monoclinic Al2GeO6Sr in P21, monoclinic was studied in r2SCAN, where its volume equals 18 A^3/atom.

Within r²SCAN+rVV10, K2CoIrS4 in C2/m (no spin) is found to have a volume of 19 A^3/atom.

Within rev-vdW-DF2, trigonal As2O6Sr in P-31m, trigonal is found to have a volume of 13 A^3/atom.

Within r2SCAN, tetragonal BeH4N2 in I-42d, tetragonal is found to have a volume of 7 A^3/atom.

Cu2CdO4 in Fddd was studied in r2SCAN, where its volume equals 12 A^3/atom.

Within r2SCAN, orthorhombic AgCl4Li3 in Cmmm, orthorhombic is found to have a volume of 18 A^3/atom.

Within r2SCAN, orthorhombic Ni8Zr11 in Immm, orthorhombic is found to have a volume of 18 A^3/atom.

tetragonal AuLiO2 in I4122, tetragonal was studied in r²SCAN+rVV10, where its volume equals 12 A^3/atom.

orthorhombic GeLuTi2 in Cmcm, orthorhombic was studied in r2SCAN, where its volume equals 19 A^3/atom.

Within r2SCAN, orthorhombic Ba2CO4 in Fmm2, orthorhombic is found to have a volume of 17 A^3/atom.

Within PBE, C15 LuRh2 in Fd-3m, cubic is found to have a volume of 17 A^3/atom. Experimentally, it has a volume of 17.04 Å³/atom (diffraction).

cubic Cl3InLa3 in Pm-3m, cubic was studied in r²SCAN+rVV10, where its volume equals 32 A^3/atom.

rhombohedral Cl6Li2Pb in R-3, rhombohedral was studied in r²SCAN+rVV10, where its volume equals 23 A^3/atom.

Within r2SCAN, orthorhombic LiMgPd in Amm2, orthorhombic (no spin) is found to have a volume of 16 A^3/atom.

γ-H2Mg was studied in PBEsol, where its volume equals 10 A^3/atom. Experimentally, H2Mg (P42/mnm) has a volume of 10.27 Å³/atom (diffraction).

AuCd-type MoPt was studied in PBE, where its volume equals 15 A^3/atom.

Within r2SCAN, PaUAs4 in P21/m is found to have a volume of 22 A^3/atom.

Within PBEsol, orthorhombic Ba2F6Zn in Cmce, orthorhombic is found to have a volume of 15 A^3/atom.

orthorhombic LiO4TiY in Pnma, orthorhombic was studied in r2SCAN, where its volume equals 13 A^3/atom.

orthorhombic CRu2SiZr in Cmcm, orthorhombic was studied in r2SCAN, where its volume equals 14 A^3/atom.

Within r²SCAN+rVV10, trigonal AsITe in P3m1, trigonal is found to have a volume of 32 A^3/atom.

Within r2SCAN, hexagonal Al3FePr3Si2 in P-62m, hexagonal is found to have a volume of 21 A^3/atom.

monoclinic GaAlO3 in C2/m was studied in r²SCAN+rVV10, where its volume equals 10 A^3/atom.

Within r2SCAN, tetragonal GeNiPr in P4/nmm, tetragonal is found to have a volume of 20 A^3/atom.